Simulation summary

formula & space group & system & theory & remark & result & experiment \\
\hline
tellurium-I & - & - & rSCAN & doubtful: it relaxed to a cell whose proportions differ from the given one's by over 8% & theoretical band gap 0.52 eV & band gap 0.33 eV \\
fcc cobalt & - & - & RPBE & - & net moment 1.67 μB per atom & saturation moment per atom 1.7 μB (close-packed cubic) \\
orthorhombic ordered Hf0.5Zr0.5O2 & #59 & -3% biaxial strain in the (001) plane & DFT-PBEsol & doubtful & hole mass (harmonic mean over directions) 1.096 m_e & - \\
CuO & P42/mmc & - & PBEsol+D3 & - & energy of formation -0.54 eV per atom & CuO (tenorite, C2/c): formation enthalpy -157.3 kJ/mol (298 K) \\
orthorhombic intermetallic AgInBi & #44 & +2% uniaxial strain along [010] & DFT-PBEsol & - & density of states within about 0.2 eV of the Fermi level 0.430 states/eV per atom; mean Fermi velocity 9.444 10⁵ m/s; uniaxial stress, positive in tension 0.521 GPa & - \\
trigonal GeSi3C3Sn & #156 & +0.75% biaxial strain in the (10-10) plane & GFN1-xTB (tight binding) & - & volume 14.1 Å³ per atom & - \\
Na6SiWO8 & P2 & +0.5% biaxial strain in the (100) plane & PET-OMAD-S (machine-learned potential) & - & energy relative to the unstrained cell 0.238 meV/atom; mean in-plane stress, positive in tension 0.645 GPa & - \\
rhombohedral ordered MnZr0.5Ti0.5O3 & #146 & -1.5% biaxial strain in the (0001) plane & revPBE & - & theoretical band gap 1.06 eV & - \\
rhombohedral Lu2ScAlO6 (lutetium scandium aluminum oxide) & #148 & +0.75% shear strain between [1-100] and [0001] & DFT-PBEsol & - & mean distance to the nearest neighbour 1.979 Å; shortest distance from O to its first shell of neighbours 1.904 Å; longest distance from O to its first shell of neighbours 2.396 Å & - \\
rhombohedral ordered In0.5Al0.5GaO3 & #146 & +1% uniaxial strain along [1-100] & PET-MAD-S 1.6+D3(BJ) (machine-learned potential) & - & energy relative to the unstrained cell 0.840 meV/atom; uniaxial stress, positive in tension 2.726 GPa & - \\
HfSnSe4 (hafnium tin selenide) & - & 2D form & DFT-HSE06 & doubtful: the step to a band edge, which was taken from another method's bands, may not hold here & theoretical band gap 0.22 eV & - \\
BaSr2Zr3O9 & P4/mmm & - & SevenNet-l3i5 (machine-learned potential) & - & energy of formation -3.20 eV per atom & - \\